compound	symmetry	system	expt.	theory	remark	result
β-tungsten monoboride	Cmcm	uniaxial ε_[010] = +2.4%, ε⊥ = 0	-	r²SCAN	without LO-TO splitting	highest-frequency Γ mode without LO–TO splitting 673 cm^-1
CuNi2Ru	P-6m2	-	-	GGA-PBEsol	-	bulk resistivity × MFP, directional mean 6.463 10⁻¹⁶ Ω m²; resistivity–mean free path product in the basal plane 6.151 10⁻¹⁶ Ω m²; ρ0 × λ (∥ c) 7.195 10⁻¹⁶ Ω m²; VRH Poisson's ratio 0.320; aggregate compressional wave velocity VP 5.937 km s⁻¹; aggregate shear-wave velocity VS 3.057 km s⁻¹
PdMoTi2	P4/mmm	-	-	GGA-PBEsol	-	bulk resistivity × MFP, directional mean 11.89 10⁻¹⁶ Ω m²; resistivity–mean free path product in the basal plane 10.43 10⁻¹⁶ Ω m²; ρ0 × λ (∥ c) 16.53 10⁻¹⁶ Ω m²; VRH Poisson's ratio 0.358; aggregate compressional wave velocity VP 5.609 km s⁻¹; aggregate shear-wave velocity VS 2.639 km s⁻¹
PbGe5C2	Pmm2	-	-	GGA-PBEsol	-	volume 18.6 Å3/atom
magnesium metasilicate	C2/m	-	MgSiO3 (Pbca): volume = 10.40 Å³/atom (diffraction)	rigid-ion Morse (force field)	-	volume 10.2 Å3/atom
Co2CsP2	I4/mmm	-	-	r²SCAN	-	volume 19.7 Å3/atom
AgPS	Pnma	+1.2% biaxial strain in the (001) plane	-	PET-OMAD-S (machine-learned potential)	-	E_strain 1.271 meV atom⁻¹; half-trace of the in-plane stress tensor (compression negative) 0.805 GPa
MgCd5S6	C2/m	-	-	r²SCAN	-	volume 19.9 Å3/atom
ZrTeS4	P2/m	+1.8% shear strain between [100] and [010]	-	HSE06+D3	without LO-TO splitting	highest-frequency Γ mode without LO–TO splitting 328 cm^-1
Al6AuBa	P4/mmm	-	-	rSCAN	-	volume 21.2 Å3/atom
Bi2Au3La3SbH3	R3	-	-	PET-OMAD-S (machine-learned potential)	-	ΔEf -0.68 eV per atom
Ga2PN	P4/mmm	+2.4% (001) biaxial strain	-	PET-OMAD-S (machine-learned potential)	-	E_strain 11.69 meV atom⁻¹; half-trace of the in-plane stress tensor (compression negative) 5.572 GPa
Sc6AsPS4	C2/m	-	-	HSE	-	ΔEf -1.93 eV per atom
NaZnP	P63/mmc	-	-	LDA	-	me* 0.13 m0
Hg4Mg2Se5S	Cm	-	-	GGA-PBEsol	-	ΔEf -0.55 eV per atom
barium zincate	Cmcm	at 10 GPa	-	MS-PBEl	-	theoretical Eg^dir 2.834 eV
TiPtGeSi	Pmn21	-	-	r²SCAN	-	ρ_calc 8.900 g/cm3; mean NN distance 2.526 Å; cell length a 3.630 Å; lattice parameter b 5.607 Å; lattice parameter c 6.301 Å; avg. NN distance at the Ti site (10 neighbors) 2.744 Å
ZnBeSe2	P-4m2	-	-	r²SCAN+D4	without LO-TO splitting	highest-frequency Γ mode without LO–TO splitting 519 cm^-1
ZnPdLuYO6	R3	-	-	r²SCAN	-	me* 2.19 m0
1T-tin diselenide	-	-	formation enthalpy = -124.7 kJ/mol, or -0.4308 eV/atom (298 K)	PET-OMat-S (machine-learned potential)	doubtful: it includes the strain energy of another functional's geometry	ΔEf -0.33 eV per atom
Be5Cd2Te7	R3m	-	-	GGA-PBEsol	-	volume 25.2 Å3/atom
Na2HgBr2Cl2	Cmmm	-	-	r²SCAN	doubtful: the cell and its end members may not have kept one structure	mixing enthalpy with respect to Cmmm Na2HgBr4 and Cmmm Na2HgCl4 -13.90 meV atom⁻¹
Mg2Pb2SeSTe2	Pm	-	-	GGA-PBEsol	-	volume 26.3 Å3/atom
AlPdRh2	P4/mmm	-	-	optB88-vdW	-	density of electronic states g(E) within roughly 0.2 eV on either side of the Fermi level 0.767 states/eV per atom; ⟨vF⟩ 4.282 10⁵ m/s
PbAt2	P63mc	uniaxial ε_[11-20] = +2.4%, ε⊥ = 0	-	rVV10	-	theoretical band gap Eg 1.35 eV
TiGe2O6	P-31m	-	-	rigid-ion Morse (force field)	-	volume 9.8 Å3/atom
K2NiF4-type barium orthostannate	-	[001] axis strained uniaxially by -1%	-	rigid-ion Morse (force field)	-	E_strain 0.809 meV atom⁻¹; σ (uniaxial, tension positive) -1.614 GPa
AlNaSe2	I-42d	-	-	GGA-PBEsol	-	theoretical Eg^dir 2.534 eV
GaAuNi2	P4/mmm	-	-	GGA-PBEsol	-	ρ0 × λ (∥ c) 24.38 10⁻¹⁶ Ω m²; VRH Poisson's ratio 0.325; aggregate compressional wave velocity VP 4.838 km s⁻¹; aggregate shear-wave velocity VS 2.466 km s⁻¹; elastic Debye temperature θD 351.9 K
CuCo2Ta	P4/mmm	-	-	GGA-PBEsol	-	compression modulus 246 GPa
AlIn5P5As	P3m1	-	-	r²SCANh	-	theoretical band gap Eg 1.43 eV
Ca4PCl5	C2/m	-	-	optB88-vdW	doubtful: it includes the strain energy of another functional's geometry	ΔEf -2.39 eV per atom